Tl2VCS [P-6m2] | SevenNet-l3i5 (machine-learned potential) | bulk modulus: 79 GPa
GaS [P6_3mc], ultrathin sheet, 3 layers | HSE06@PBE | ionization energy: 6.26 eV; vs expt.: GaS (P63/mmc): ionisation energy 6.5 eV (ultraviolet photoemission in ultrahigh vacuum)
Ga2Al2SbAs3 [P-4m2], substitutional Ge on the Sb site (Ge_Sb), 1 in 4 | LDA | theoretical widest gap near the Fermi level: 0.493 eV | theoretical gap between filled and empty levels: 0.000 eV
ZnSiP2 [P3m1], (11-20) facet, 3.7 Å film | PBEsol | theoretical band gap: 1.55 eV; vs expt.: bulk ZnSiP2 (chalcopyrite, I-42d): band gap 2.07 eV